{"formula": "wurtzite SiGe", "sg": "P63mc", "case": "+2.4% biaxial strain in the (10-10) plane", "xc": "r²SCAN", "cell volume per atom [Å^3/atom]": 22.1}
{"formula": "cubic perovskite SrHfO₃", "xc": "MACE-MPA-0 (machine-learned potential)", "cell volume per atom [Å^3/atom]": 14.2}
{"formula": "GeBiSbTe₄", "sg": "P2/m, #10", "xc": "PET-OMat-S (machine-learned potential)", "remark": "without LO-TO splitting", "top zone-centre optical mode [1/cm]": 169}
{"formula": "YFeNi₄Se₈", "sg": "F-43m, #216", "case": "pressure: 6 GPa", "xc": "PBE", "DOS near E_F (about ±0.4 eV) [states/eV per atom]": 0.649, "electron spin polarization in an energy window around E_F [%]": -21.43, "maximum local spin moment [μB]": 2.594}
{"formula": "CdSnO₂", "sg": "P4mm, #99", "case": "pressure: 2 GPa", "xc": "PBE+D3(BJ)", "C11 [GPa]": 51.87, "C12 [GPa]": 84.59, "C13 [GPa]": 32.38, "C33 [GPa]": 42.73, "C44 [GPa]": -17.19}
{"formula": "YInN₂", "sg": "P4/nmm, #129", "xc": "PBEsol", "electron effective mass [m0]": 0.27}
{"formula": "ScInGa₂N₄", "sg": "Pm, #6", "case": "+3% [100] uniaxial strain", "xc": "PBE", "longest Ga–neighbour distance in the first coordination sphere [Å]": 2.036, "⟨ε_⊥⟩ [%]": -0.721}
{"formula": "InGaNAs", "sg": "R3m", "xc": "PBE", "wavenumber of the lowest-lying optical phonon at the Brillouin zone centre (negative if imaginary) [1/cm]": 69.65}
{"formula": "FeCoPt", "sg": "Imm2, #44", "case": "+1% [010] uniaxial strain", "xc": "PBEsol", "DOS near E_F (about ±0.2 eV) [states/eV per atom]": 1.125, "mean Fermi velocity ⟨v_F⟩ [10⁵ m/s]": 2.753, "electron spin polarization in an energy window around E_F [%]": -63.25, "maximum local spin moment [μB]": 2.699, "energy relative to the unstrained structure [meV atom⁻¹]": 0.448, "longitudinal stress in uniaxial tension (+) or compression (−) [GPa]": 1.168}
{"formula": "BiSb₇Te₁₂", "sg": "R3m, #160", "case": "(0001) biaxial strain, ε = -1%", "xc": "PET-OMAD-S+D3(BJ) (machine-learned potential)", "energy relative to the unstrained structure [meV atom⁻¹]": 0.859, "average of the two in-plane principal stresses (tension taken as positive) [GPa]": -0.475}
{"formula": "ScGaAl₂N₄", "sg": "P-42m, #111", "xc": "PBE", "E_form [eV/atom]": -1.19}
{"formula": "InGaO₃", "sg": "Cm, #8", "case": "+3% [001] uniaxial strain", "xc": "PBEsol", "energy relative to the unstrained structure [meV atom⁻¹]": 4.225, "longitudinal stress in uniaxial tension (+) or compression (−) [GPa]": 3.901}
{"formula": "In3AlO6", "sg": "Cm", "xc": "PBE", "remark": "doubtful: it includes the strain energy of another functional's geometry", "E_form [eV/atom]": -1.71}
{"formula": "CdSnO3", "sg": "Pnma", "xc": "PBEsol", "cell volume per atom [Å^3/atom]": 12.1}
{"formula": "Cu4O3", "sg": "I41/amd", "case": "+2.4% biaxial strain in the (001) plane", "experiment": "Cu4O3 (I41/amd): ordered moment = 0.46 μB (for Cu, on Cu²⁺, the only magnetic site, by neutron diffraction, on a natural single crystal)", "xc": "LDA", "DOS near E_F (about ±0.4 eV) [states/eV per atom]": 0.470, "electron spin polarization in an energy window around E_F [%]": 2.33, "maximum local spin moment [μB]": 0.146, "energy relative to the unstrained structure [meV atom⁻¹]": 3.583, "average of the two in-plane principal stresses (tension taken as positive) [GPa]": 2.758}
{"formula": "WNb", "sg": "Pm-3m", "case": "at 4 GPa", "xc": "LAK", "calculated bandgap [eV]": 0.00}
{"formula": "Mn₂FeNi₉", "sg": "Cmmm, #65", "xc": "LDA", "magnetic moment per atom [μ_B/atom]": 1.11}
{"formula": "CdCoF4", "sg": "Cmmm", "case": "no spin", "xc": "PBEsol", "remark": "doubtful", "energy relative to the ferromagnetically initialized state [meV per Co atom]": 880.5}
{"formula": "rock-salt GaN", "sg": "Fm-3m", "experiment": "GaN (P63mc): formation enthalpy = -37.7 kcal/mol (standard heat of formation extracted from N2 equilibrium pressure curve, equilibrium N2 pressure)", "xc": "PBE", "E_form [eV/atom]": 0.00}
{"formula": "Ba₂ZrTiO₆", "sg": "P4/mmm, #123", "case": "(110) biaxial strain, ε = -2.4%", "xc": "AM05", "calculated minimum vertical band gap [eV]": 2.310}
{"formula": "Pb₃Sn₂Se₂Te₃", "sg": "I4mm, #107", "case": "+3% [110] uniaxial strain", "xc": "r²SCAN", "remark": "doubtful: the k-points may have missed a band edge, or a crossing of bands", "direction-averaged hole mass m_h (harmonic mean) [m0]": 0.160}
{"formula": "Ge₃Si₇", "sg": "Cm, #8", "case": "+2.4% [100] uniaxial strain", "xc": "PBE", "longest Si–neighbour distance in the first coordination sphere [Å]": 2.464, "⟨ε_⊥⟩ [%]": -0.428}
{"formula": "Au₆CdZrSe₆", "sg": "R3, #146", "xc": "PET-MAD-S 1.6 (machine-learned potential)", "C44 [GPa]": 18.90, "VRH Poisson's ratio": 0.290, "aggregate compressional wave velocity V_P [km/s]": 2.415, "shear sound speed (polycrystalline) [km/s]": 1.314, "θ_D^el [K]": 148.5}
{"formula": "IrRhAl₂", "sg": "P4/mmm, #123", "case": "(001)-plane biaxial strain: +2%, cell clamped out of plane", "xc": "r²SCAN", "DOS near E_F (about ±0.2 eV) [states/eV per atom]": 0.279, "mean Fermi velocity ⟨v_F⟩ [10⁵ m/s]": 4.422, "energy relative to the unstrained structure [meV atom⁻¹]": 16.90, "average of the two in-plane principal stresses (tension taken as positive) [GPa]": 9.774}